Calculated properties

[PBE0] trigonal SnGeSi4 (space group P3m1), under 2 GPa pressure: calculated band-gap energy = 1.33 eV
[AM05] tetragonal TiCoAl (space group I4mm), [001] axis strained uniaxially by -1.5%: calculated band-gap energy = 0.00 eV
[r²SCAN50] orthorhombic In3PAsN (space group Imm2): calculated band-gap energy = 2.06 eV
[DFT (LDA)] tetragonal NbPt3 (space group P4/mmm), constrained to the MoPt3 lattice: calculated band-gap energy = 0.00 eV
[DFT-HSE06] cubic GeO (germanium monoxide) (space group P2_13): calculated band-gap energy = 3.57 eV
[DFT-PBEsol] orthorhombic FeCoB2 (space group Imm2), constrained to the FeRuB2 lattice: calculated band-gap energy = 0.00 eV
[DFT-PBEsol] monoclinic Au2HgSnSSe3 (space group Cm), constrained to the Ag2HgSnSSe3 lattice: calculated band-gap energy = 0.00 eV
[r²SCAN+SOC] tetragonal Y2ScGaN (space group P4/mmm): calculated band-gap energy = 0.00 eV
[DFT-HSE06] BiGaO3 (space group R3c), on the lattice of BiAlO3: calculated band-gap energy = 4.14 eV
[DFT-r2SCAN] Na4CaSb2 (space group R-3m): calculated band-gap energy = 1.34 eV
[DFT (LDA)] orthorhombic NbV3C4 (space group Pmmm): calculated band-gap energy = 0.00 eV
[sX-LDA] rhombohedral CdScAsS (space group R3m): calculated band-gap energy = 1.88 eV
[DFT-HSE06] tetragonal La2Zn2PSbO2 (space group P4mm): calculated band-gap energy = 0.86 eV
[mBEEF] tetragonal MnGaSn (space group I4mm), ε_biax = +1% in the (001) plane: calculated band-gap energy = 0.00 eV
[CAM-B3LYP] cubic MgTe (magnesium telluride) (space group Fm-3m): calculated band-gap energy = 3.41 eV; vs observed: MgTe (F-43m): band gap 3.5 eV (quoted in the Experimental column of Table 1)
[HISS] rhombohedral VN2S6 (space group R3), ε_biax = +0.75% in the (0001) plane: calculated band-gap energy = 0.00 eV
[DFT-r2SCAN] tetragonal Ti4CuAg (space group P4/mmm): calculated band-gap energy = 0.00 eV
[DFT-HSE06] tetragonal HfVAl2 (space group P4/mmm): calculated band-gap energy = 0.00 eV
[r²SCANh] powellite (calcium molybdate), under biaxial strain of +1% in the (110) plane, other dimensions fixed: calculated band-gap energy = 4.82 eV; vs observed: unstrained CaMoO4 (I41/a): band gap 4.76 eV (single crystal, optical absorption edge)
[HISS] triclinic CsRbHOCl (space group P1), under biaxial strain of +1.5% in the (001) plane, other dimensions fixed: calculated band-gap energy = 5.47 eV
[DFT-HSE06] RbMgSbI6 (space group P312), at 4 GPa: calculated band-gap energy = 2.83 eV
[DFT-HSE06] orthorhombic ZrTiPbO2 (space group Cmcm): calculated band-gap energy = 0.00 eV
[DFT (LDA)] cubic CaPdF6 (space group Fm-3m), ε_biax = +1% in the (111) plane: calculated band-gap energy = 2.02 eV
[r²SCAN+D4] tetragonal ordered In0.4Al0.6N (space group I-4m2), constrained to the In2Ga3N5 lattice: calculated band-gap energy = 1.34 eV